First-principles data

When Al5As3Sb2 (space group R3m) is calculated with PBE0, the volume per atom is 25.4 A^3/atom.

We ran vdW-DF-cx on GeHfY (space group P4/nmm, #129) and found that its volume per atom is 22.2 A^3/atom.

We ran MACE-MPA-0 (machine-learned potential) on SiSn (space group Pmma, #51) (at 8 GPa) and found that its volume per atom is 24.7 A^3/atom.

We ran PET-OMat-S+D3(BJ) (machine-learned potential) on SiGeBi2Se6 (space group P31m) and found that its volume per atom is 26.9 A^3/atom.

We ran AM05 on Cs6Ag3AuI2 (space group I4mm) and found that its volume per atom is 44.2 A^3/atom.

When sodium hexafluorotantalate (NaTaF6) (space group P4_2/mcm, #132) is calculated with SevenNet-0 (machine-learned potential), the volume per atom is 14.7 A^3/atom.

We ran r²SCAN on CoCu (space group Amm2, #38) and found that its volume per atom is 11.2 A^3/atom.

We ran rVV10 on F5N2Sb (space group Immm, #71) and found that its volume per atom is 16.8 A^3/atom.

When Ag2InTi (space group P2/m, #10) is calculated with GGA-PBEsol, the volume per atom is 17.8 A^3/atom.

We ran Stillinger-Weber (force field) on SSeZn2 (space group P-4m2, #115) (at 4.5 GPa) and found that its volume per atom is 20.3 A^3/atom.

When germanium carbide (GeC) (space group R-3m, #166) (+3% biaxial strain in the (10-10) plane) is calculated with r²SCAN, the volume per atom is 13.0 A^3/atom.

When Al6CoIr2Ti3 (space group Cmmm, #65) is calculated with r²SCAN, the volume per atom is 14.5 A^3/atom.

We ran optB86b-vdW on AgAl2NiRu (space group I4mm, #107) (+0.75% biaxial strain in the (001) plane) and found that its volume per atom is 13.8 A^3/atom.

We ran optB88-vdW on δ-Pd2Al3 (space group P-3m1) (at 4.5 GPa) and found that its volume per atom is 15.8 A^3/atom.

When Mg3MoO6 (space group R3, #146) is calculated with GGA-PBEsol, the volume per atom is 10.5 A^3/atom.

We ran r2SCAN+D3(BJ) on cesium silver indium chloride double perovskite (space group Fm-3m, #225) and found that its volume per atom is 28.5 A^3/atom. Experimentally, it has a volume of 28.68 Å³/atom (213 K, diffraction).